DFT results

PBE0 run on γ-CuI (F-43m, No. 216) finished: calculated minimum direct energy gap = 3.27 eV; vs experimental value: band gap 3.0 eV (approximate)
r2SCAN0 run on zinc-blende ZnS (F-43m) (remark: of the electrons alone, at long wavelengths) finished: optical refractive index = 2.21, n_max − n_min = 0.000; vs experimental value: refractive index 2.26 (infrared ATR material); ZnS (wurtzite, P63mc): size of the birefringence 0.004 (single crystal, at 1400 nm)
optB88-vdW run on MnAl2O4 spinel (Fd-3m) finished: spin magnetic moment μS on the manganese atom = 3.86 Bohr magnetons; vs experimental value: ordered moment 3.3 μB (spinel, for Mn, neutron diffraction)
r2SCAN+D3 run on YBCO (Ba2YCu3O7) (remark: in its own antiferromagnetic order) finished: magnetic moment = 0.00 μ_B/atom
HSEsol run on PrPt (Pnma, No. 62) finished: cell length a = 7.287 Å, unit-cell parameter b = 4.615 Å, c = 5.687 Å
r2SCAN with independent particles and r2SCAN's gap run on zinc-blende GaAs (F-43m), on the r2SCAN structure (remark: at long wavelengths) finished: optical refractive index = 3.42, n_max − n_min = 0.000; vs experimental value: refractive index 3.5 (near infrared)
HSE06+D3 run on rock-salt CaTe (Fm-3m) finished: cell length a = 6.248 Å; vs experimental value: a = 6.36 Å (NaCl type)
DFT-LDA run on alpha-InCl (P213) finished: ΔHf = -0.92 eV/atom; vs experimental value: formation enthalpy -186 kJ/mol (cubic)
HSE06 hybrid DFT run on B20 CoSi (P213, No. 198) finished: cell length a = 4.444 Å; vs experimental value: a = 4.447 Å (FeSi type (B20), X-ray diffraction)
r2SCAN0 run on magnesite (CMgO3) (R-3c, No. 167) finished: orientation-averaged shear modulus G = 75.6 GPa, orientation-averaged Young's modulus = 188 GPa, orientation-averaged Poisson's ratio = 0.245, single-crystal elastic constant C11 = 282 GPa, single-crystal elastic constant C12 = 80.4 GPa, single-crystal elastic constant C13 = 63.3 GPa; vs experimental value: shear modulus 68 GPa (magnesite), Young's modulus 169.7 GPa (magnesite), Poisson's ratio 0.247 (magnesite), C11 259 GPa (ultrasonic), C12 75.6 GPa (ultrasonic), C13 58.8 GPa (magnesite)
vdW-DF2 run on tetragonal O4PbW finished: calculated bandgap = 3.41 eV; vs experimental value: optical gap 4.3 eV (exciton peak from polarized reflectivity)
B3LYP run on ZrCl3 (P63/mcm) (remark: it relaxed far from the starting structure) finished: calculated minimum direct energy gap = 1.57 eV
LAK run on gamma-BrCu (F-43m, No. 216) finished: V/N = 24.1 A^3/atom; vs experimental value: volume 23.03 Å³/atom (diffraction)
revTPSS run on Cu (Fm-3m) finished: longitudinal sound velocity = 5.29 km/s, transverse sound speed cT = 2.64 km/s, Debye temperature = 386 K; vs experimental value: longitudinal speed of sound 5010 m/s, or 5.01 km/s (298 K, rolled), transverse speed of sound 2270 m/s, or 2.27 km/s (298 K, rolled), Debye temperature 310 K (fcc, 298 K)
vdW-DF-cx run on KNbO3 (Pm-3m, No. 221) finished: ΔHf = -2.66 eV/atom; vs experimental value: KNbO3 (orthorhombic perovskite, Amm2): formation enthalpy -1336 kJ/mol, or -2.769 eV/atom (powder, 298 K, oxide melt solution calorimetry with thermochemical cycle)
HSE06 hybrid DFT run on Mn2ZnAs2 (P-3m1) finished: calculated minimum direct energy gap = 1.36 eV
r2SCAN0 run on pyrite-type MnSe2 finished: ΔHf = -0.84 eV/atom; vs experimental value: formation enthalpy -40 kcal/mol
LC-ωPBE run on LBO (B3LiO5) (Pna21, No. 33), with r2SCAN cell and atomic positions finished: calculated bandgap = 14.09 eV; vs experimental value: band gap 7.78 eV (298 K, direct)
LAK run on rock-salt LaP (Fm-3m) finished: calculated bandgap = 0.42 eV
r2SCANh run on rhombohedral B4C finished: ΔHf = -0.05 eV/atom; vs experimental value: formation enthalpy -17.1 kcal/mol (298 K)
HSE06, corrected for spin-orbit coupling run on IrS2 (Pnma, No. 62) finished: ΔHf = -0.55 eV/atom; vs experimental value: formation enthalpy -138 kJ/mol
PBE0 run on NaAl11O17 (P63/mmc) finished: cell length a = 5.590 Å, c = 22.567 Å; vs experimental value: a = 5.593, c = 22.61 Å (β-Al2O3, typical cell, varies with Na2O content)
PBEsol with ACBN0's U's run on I3KO13V2 (Ima2, No. 46), with r2SCAN cell and atomic positions finished: calculated bandgap = 1.83 eV
HSEsol run on fluorite-type BaF2 finished: calculated bandgap = 8.81 eV; vs experimental value: band gap 11.0 eV (cubic fluorite)
r2SCAN meta-GGA run on hexagonal GaMnPt (P63/mmc, No. 194) finished: magnetic moment = 1.35 μ_B/atom; vs experimental value: saturation moment per atom 1.05 μB (Ni2In type, powder, magnetometry)
r2SCANh run on FeGa3 (P42/mnm, No. 136) finished: ΔHf = 0.00 eV/atom; vs experimental value: formation enthalpy -99.2 kJ/mol, or -0.257 eV/atom (powder, 298 K, direct synthesis calorimetry)
vdW-DF2 run on inverse Heusler CoFe2Si (F-43m, No. 216) finished: V/N = 11.7 A^3/atom
r2SCAN0 run on CuS4V2 (Fd-3m, No. 227) finished: calculated bandgap = 1.06 eV; vs experimental value: band gap 0 eV (spinel, a metal, no gap)
B3LYP run on La3S4 (I-43d, No. 220) finished: magnetic moment = 0.00 μ_B/atom
r2SCAN0 run on AsClHg3S4 (P63mc, No. 186), with r2SCAN cell and atomic positions finished: calculated minimum direct energy gap = 3.60 eV
RPBE run on Cs2CdGe3S8 (P212121) (remark: it relaxed far from the starting structure) finished: ΔHf = -0.70 eV/atom
r2SCAN+rVV10 run on CrSb2 (Pnnm, No. 58) finished: spin magnetic moment μS on the chromium atom = 3.04 Bohr magnetons; vs experimental value: ordered moment 1.9 μB (orthorhombic marcasite, for Cr, neutron diffraction)